We ran B3LYP on B8 baria (-2.4% uniaxial strain along [1-100]) and found that its average volume per atom is 21.1 Å3/atom.
We ran LDA on tetragonal B3N2P (space group I-4m2) (at 3 GPa) and found that its average volume per atom is 7.4 Å3/atom.
We ran TM on monoclinic ScY2AlN4 (space group P2/m) and found that its average volume per atom is 12.3 Å3/atom.
We ran r²SCAN-L on monoclinic Pt5In (space group C2/m) and found that its average volume per atom is 16.3 Å3/atom.
We ran PBEsol on rhombohedral MgHfN2 (space group R-3m) and found that its average volume per atom is 11.0 Å3/atom.
When rhombohedral InAlSb2 (space group R3m) is calculated with r2SCAN, the average volume per atom is 32.3 Å3/atom.
When Na2LiAlH6 (space group Fm-3m) is calculated with r²SCAN+D3(BJ)-ATM, the average volume per atom is 9.5 Å3/atom.
When rhombohedral HfMoGe2 (space group R-3m) is calculated with PET-MAD-S 1.6 (machine-learned potential), the average volume per atom is 17.9 Å3/atom.
When BaSrPtO3 (space group C2/m) is calculated with PBEsol, the average volume per atom is 16.0 Å3/atom.
When tetragonal RuNiIr (space group I4mm) is calculated with optB88-vdW, the average volume per atom is 13.2 Å3/atom.
When tetragonal Na2CsNbO4 (space group I-42m) is calculated with r²SCAN+D3(BJ), the average volume per atom is 17.6 Å3/atom.
When ZnNi2Sb (space group Fm-3m) is calculated with optB88-vdW, the average volume per atom is 14.3 Å3/atom.
We ran TM on B1 cadmium monoxide (-1.6% biaxial strain in the (001) plane) and found that its average volume per atom is 12.9 Å3/atom. Experiment gives unstrained CdO (Fm-3m) a volume of 12.94 Å³/atom (diffraction).
We ran r2SCAN on rhombohedral In3Al4P7 (space group R3m) (+3.6% uniaxial strain along [1-100]) and found that its average volume per atom is 23.1 Å3/atom.
We ran LDA on V2S5 (space group P21/m) (+0.5% biaxial strain in the (001) plane) and found that its average volume per atom is 18.8 Å3/atom.
When rhombohedral In3Al2Sb2As3 (space group R3m) (-1% uniaxial strain along [1-100]) is calculated with HSE06, the average volume per atom is 28.6 Å3/atom.